Formula, Space group, System, Theory, Remark, Calculated minimum vertical band gap [eV], observed
cubic strontium titanium trioxide, Pm-3m, "-4.5% biaxial strain parallel to (111), zero out-of-plane strain", RPBE, -, 2.207, unstrained SrTiO3 (Pm-3m): smallest direct gap 3.74 eV (photoelectrolysis quantum efficiency)
NaBiTe2, R-3m, -, PW91, -, 1.335, -
2H delafossite copper aluminum dioxide, -, -, GW (G0W0@PBE), -, 3.641, -
Sc2Ge2S5, P-3m1, -, HSE06 hybrid DFT, -, 1.370, -
Ba2BiTaO6, Amm2, Amm2 starting geometry, SCAN, -, 0.876, "Ba2BiTaO6 (R-3): band gap 3.2 eV (film, 40 nm, optical absorption)"
HfWO5, Pmn2_1, uniaxially strained by -2.4% along [100], HSE06@PBE, -, 2.645, -
ordered Ge0.9Si0.1, R3m, -1.5% equibiaxial strain in (0001), PBE0, "doubtful: the k-mesh, or the interpolation on it, may be too coarse", 1.749, -
LiBaP, P-62m, +2.4% equibiaxial strain in (0001), PBE+D3(BJ), -, 0.670, -
ordered Ge0.125Si0.875, P-43m, -2.4% equibiaxial strain in (001), GW (G0W0@PBE), -, 0.660, -
Ga2AlPAs2, P3m1, -0.75% equibiaxial strain in (11-20), HSE06@PBE, -, 1.921, -
Zn2HfSnO6, R3, "+2% biaxial strain parallel to (0001), zero out-of-plane strain", HSE06@PBE, "doubtful: the cells may differ in a second way, such as a distortion that only some of them made, so their differences needn't come from the stated change", 4.403, -
tetragonal lead(II) titanate, -, -1.5% equibiaxial strain in (001), DFT-LDA, -, 2.400, -
LiPSe2, C2/m, -, DFT (PBE), doubtful: the gap is so narrow that the bands may be crossed or inverted, 0.178, -
hafnium(IV) oxide, P4_2/nmc, -, GW (G0W0@LDA), -, 6.524, HfO2 (phase not stated): smallest direct gap 5.9 eV
gallium monophosphide, -, -, DFT (PBEsol), -, 1.811, smallest direct gap 2.8 eV
AlB3N4, Imm2, 4 GPa, HSE06@PBE, -, 4.274, -